DFT results

ordered Cd0.5Hg0.5S0.5Se0.5(11-20) surface [R3m], 6.4 Å film by DFT-PBEsol → EA 4.4 eV
Sb4SeTe5 [Cm], (010) surface, 4.2 Å film by DFT-PBE → EA 3.5 eV
KO3Cl, slab cut parallel to the (010) plane, about 8 Å thick, with Se for the outermost O by HSE06@PBE → EA 2.9 eV
AlBN2(11-20) surface [P3m1], 7.1 Å film by DFT-r2SCAN → EA 2.2 eV
HgSe, slab cut parallel to the (110) plane, about 9 Å thick, with S for the outermost Se by WC → EA 4.9 eV
wurtzite ZnTe(10-10) surface [P63mc], 11.1 Å film by PBE+D3(BJ) → EA 3.4 eV [experiment: ZnTe (zincblende, F-43m): electron affinity 3.53 eV]
Na3As-type Li3P(10-10) surface, 10.9 Å film by DFT-PBE → EA 3.6 eV
orthorhombic ZnSiN2(100) surface [Pna21], 13.1 Å film by HSE06@PBE → EA 3.0 eV
In2CTe(11-20) surface [R3m], 3.9 Å film by WC → EA 3.8 eV
rutile TiO2(110) surface [P42/mnm], 9.7 Å film by DFT (LDA) → EA 6.3 eV [experiment: TiO2 (rutile, P42/mnm): electron affinity 3.9 eV (approximate)]
ordered Sn0.5Ge0.5O2(110) surface [I41md], 9.4 Å film by PBE+D3 → EA 6.5 eV
CuPt-ordered AlGaAs2 [R3m], (11-20) surface, 6.1 Å film by DFT-PBE → EA 4.8 eV
ordered Cd0.5Zn0.5Se0.5Te0.5(11-20) surface [P3m1], 8.5 Å film by DFT-PBEsol → EA 3.9 eV
Al4PAs2Sb, (11-20) film, about 8 Å thick (on the ordered crystal's own axes) by PBE0@PBE → EA 3.6 eV
monoclinic InSe [C2/m], ultrathin sheet, 1 layer by PBE+D3(BJ) → EA 3.7 eV [experiment: InSe (layered, R3m): electron affinity 4.45 eV (few layers)]
Pb3Se2Te [P21/m], (010) surface, 4.4 Å film by DFT-PBEsol → EA 3.4 eV
α-cristobalite SiO2(001) surface [P41212], 7.1 Å film by DFT-HSE06 → EA 4.1 eV [experiment: SiO2 (amorphous): electron affinity 0.9 eV (298 K)]
SnBiSbTe4 [C2/m], ultrathin sheet, 2 layers by r2SCAN+rVV10 → EA 4.3 eV
CdHgZnTe3(100) surface [Imm2], 6.7 Å film by HSE06@PBE → EA 3.6 eV
SnSiO4 [P-421m], (001) surface, 11.9 Å film by DFT-PBEsol → EA 5.1 eV
ordered Sc0.6Al0.4N(010) surface [Immm], 8.8 Å film by WC → EA 3.0 eV
ordered SnSe0.5S1.5 [P-3m1], ultrathin sheet, 3 layers by PBE0@PBE → EA 4.7 eV
HgS [P63mc], (10-10) surface, 3.7 Å film by DFT-HSE06 → EA 4.6 eV
RbBiO2(001) surface [C2/c], 5.0 Å film by r2SCAN+D3(BJ) → EA 1.8 eV
GeBi2Te4 [R-3m], ultrathin sheet, 2 layers by rev-vdW-DF2 → EA 4.4 eV
GeS, ultrathin sheet by HSE03 → EA 3.1 eV
ordered Mg0.5Zn0.5S0.5Se0.5(11-20) surface [P3m1], 10.1 Å film by revPBE+D3(BJ) → EA 3.4 eV
ordered Rb0.5K0.5LaTe2(010) surface [C2/m], 7.1 Å film by DFT-PBE → EA 2.9 eV
anhydrite II (CaSO4), (100) surface, 7.0 Å film by DFT-r2SCAN → EA 1.3 eV
TiVO4 [I-4m2], (100) surface, 3.8 Å film by DFT-r2SCAN → EA 4.7 eV
In2Al2S5O(100) surface [C2], 13.6 Å film by DFT-r2SCAN → EA 4.5 eV
PbSe, slab cut parallel to the (001) plane, about 9 Å thick, with Sr for the outermost Pb by WC → EA 2.8 eV